formula, symmetry, case, functional, atomic volume [A^3/atom], observed
NaInO2, "R-3m, #166", -, MACE-MPA-0 (machine-learned potential), 12.9, -
AuSbO4, "I-4, #82", -, r²SCAN, 15.2, -
RbGaTe2, "I4/mcm, #140", -, HSE06, 35.2, -
Ca2Pd3Sb, "R-3m, #166", -, r2SCAN+D3(BJ), 19.8, -
hcp Ru, P63/mmc, -2% uniaxial strain along [1-100], r²SCAN, 13.3, unstrained Ru (P63/mmc): volume 13.57 Å³/atom (diffraction)
KAlSbH, "R3m, #160", "(0001) biaxial strain, ε = +1%", vdW-DF3-opt1, 25.6, -
CsKLi2Te2, "P-3m1, #164", -, GGA-PBEsol, 32.2, -
Ni2AuSn2, "P3m1, #156", at 9 gigapascals, GGA-PBEsol, 15.7, -